Simulation summary

When MnAgZnIn [P4mm, No. 99] (-0.75% strain applied along the [110] axis) is calculated with AM05, the net magnetic moment is 0.7 μB/atom.
When Mg₃Au₂Zn [P4/mmm, No. 123] is calculated with PET-OMAD-S (machine-learned potential), the volume is 17 Å³/atom.
When CaMgAsO4F [C2/c] (at 4 GPa) is calculated with RS-DDH, the computed band gap is 8.2 eV.
We ran GGA-PBEsol on CsRbCa₂Sb₂ [P4mm, No. 99] and found that its elastic constant C33 is 29.11 GPa, its elastic constant C44 is 5.82 GPa, its Poisson's ratio (Hill average) is 0.287, its longitudinal speed of sound in a polycrystal is 2.918 km/s, its transverse speed of sound in a polycrystal is 1.596 km/s and its elastic Debye temperature is 153.7 K.
When full-Heusler LiRh₂Si is calculated with MACE-MPA-0 (machine-learned potential), the lowest optical phonon at the zone centre (negative if imaginary) is 214.1 cm⁻¹.
When Zr2Nb2VN5 [P3m1] (on the lattice of Ta2Nb2VN5) is calculated with HISS, the density of states within about 0.2 eV of the Fermi level is 0.269 states/eV per atom.
When niobium mononitride [I4₁md, No. 109] (ε_biax = +1.2% in the (001) plane) is calculated with GGA-PBEsol, the energy relative to the unstrained cell is 7.410 meV/atom and the mean in-plane stress, positive in tension is 9.327 GPa.
When Li₂Mg₂AlGaO₆ [C2, No. 5] is calculated with r²SCAN, the formation energy is -2.7 eV/atom.
When Zr₂GeN [P6₃/mmc, No. 194] is calculated with r²SCAN, the volume is 16 Å³/atom.
When In₂HfBr₂I₄ [C2/m, No. 12] is calculated with HSE, the computed band gap is 2.8 eV.
When Sc₂RuAl [Fm3̄m, No. 225] is calculated with SOGGA11, the formation energy is -0.5 eV/atom.
When Ge2N2O [Cmc21] (+1% uniaxial strain along [010]) is calculated with GGA-PBEsol, the volume is 14 Å³/atom. Measurements on unstrained Ge2N2O (Cmc21) find a volume of 13.68 Å³/atom (diffraction).
We ran r²SCAN on Ga2PSb [P3m1] (+0.5% uniaxial strain along [1-100]) and found that its volume is 24 Å³/atom.
We ran HSE on MnAlF5 [Immm] (+2.4% biaxial strain in the (100) plane) (remark: without LO-TO splitting) and found that its highest zone-center phonon frequency is 700 cm-1.
We ran PET-OMat-S+D3(BJ) (machine-learned potential) on RbNaZnS2 [C2/c] and found that its volume is 25 Å³/atom.
When SnGe₇Si₄ [P1, No. 1] (ε_biax = -1.6% in the (001) plane) is calculated with GGA-PBEsol (remark: without LO-TO splitting), the highest zone-center phonon frequency is 474 cm-1.